DFT results

## ordered Ba0.5Sr0.5Ga2O4 (P-31m, no. 162)
r²SCAN results
volume: 15 Å³ per atom

## SrMg2Sb2 (I4/mmm, no. 139)
PBEsol+D3(BJ) results
volume: 27 Å³ per atom
experiment: SrMg2Sb2 (P-3m1): volume 29.96 Å³/atom (diffraction)

## Ba4SeSH4 (Cmmm, no. 65)
GGA-PBEsol results
volume: 23 Å³ per atom

## Cd2HgS3 (Cmc2_1, no. 36)
Stillinger-Weber (force field) results
volume: 25 Å³ per atom

## CdGaSbSe (R3m, no. 160)
HSE results
volume: 29 Å³ per atom

## Ir2Cu2Pd (C2/m, no. 12)
LDA results
volume: 13 Å³ per atom

## SrIn2O4 (Pnma)
r²SCAN results
volume: 13 Å³ per atom
experiment: volume 13.10 Å³/atom (diffraction)

## SrCaMgTe3 (C2/c, no. 15)
PET-OMat-S (machine-learned potential) results
volume: 33 Å³ per atom

## Mg3Y6Cu2Ni (Cmmm, no. 65)
MACE-MPA-0 (machine-learned potential) results
volume: 24 Å³ per atom

## AlPd3 (R-3m)
HSE results
volume: 15 Å³ per atom

## ordered Mg0.25Hg0.75Se0.25Te0.75 (R3m, no. 160), +0.8% biaxial strain in the (0001) plane
SOGGA results
volume: 33 Å³ per atom

## RbBrF2 (P6_3/mmc, no. 194), +2% biaxial strain in the (0001) plane
revTPSS results
volume: 29 Å³ per atom

## HfSnPtS6 (P312, no. 149)
r²SCAN+rVV10 results
volume: 22 Å³ per atom

## TiTaW6 (Amm2, no. 38)
SevenNet-0 (machine-learned potential) results
volume: 16 Å³ per atom

## Sn3S4Se2 (C2/m, no. 12)
PET-MAD-S 1.6+D3(BJ) (machine-learned potential) results
volume: 24 Å³ per atom

## Hf2RuCu (Fm-3m, no. 225)
optB88-vdW results
volume: 17 Å³ per atom

## YNaSSe (Cmmm, no. 65)
GGA-PBEsol results
volume: 23 Å³ per atom

## LiNaAlGaS4 (I-4)
r²SCAN results
volume: 22 Å³ per atom

## NaBTiO4 (I-4, no. 82)
SCAN results
volume: 12 Å³ per atom

## SrAl (R-3m, no. 166)
GGA-PBEsol results
volume: 36 Å³ per atom

## ScZrRhCu (F-43m, no. 216), +0.75% biaxial strain in the (001) plane
PET-OMAD-S (machine-learned potential) results
volume: 17 Å³ per atom

## AuGaSn (F-43m, no. 216)
MS-B86bl results
volume: 22 Å³ per atom

## wurtzite GaN, +2.4% uniaxial strain along [1-100]
Stillinger-Weber (force field) results
volume: 12 Å³ per atom
experiment: unstrained GaN (P63mc): volume 11.52 Å³/atom (diffraction)

## ScAg2GaS4 (I-4, no. 82)
HSE12s results
volume: 23 Å³ per atom

## ordered Ba0.5Ca0.5AuAs0.75P0.25 (Cm, no. 8), at 1 GPa
PET-MAD-S 1.6 (machine-learned potential) results
volume: 24 Å³ per atom

## Ta2VC2Si (I4mm, no. 107)
r²SCAN results
volume: 13 Å³ per atom

## HfTiMoPt (P4mm, no. 99)
MACE-MPA-0 (machine-learned potential) results
volume: 17 Å³ per atom

## CoPtGeSi (Pmc2_1, no. 26)
GGA-PBEsol results
volume: 14 Å³ per atom

## Ba2MnZn2As2O2 (I4/mmm), +1% biaxial strain in the (001) plane
r²SCAN+rVV10 results
volume: 19 Å³ per atom

## CaIr2Ge2 (I4/mmm, no. 139)
LDA results
volume: 17 Å³ per atom

## Mg4HfSnO8 (F-43m, no. 216)
revTPSS results
volume: 11 Å³ per atom

## double perovskite Ba2ScNbO6 (Fm-3m)
HSE results
volume: 14 Å³ per atom